First-principles data

* barium-I, ε_biax = -3% in the (001) plane: DFT (LDA) mean atomic volume 53.1 Å3/atom [measured: unstrained Ba (Im-3m): volume 62.50 Å³/atom (5 K, diffraction)]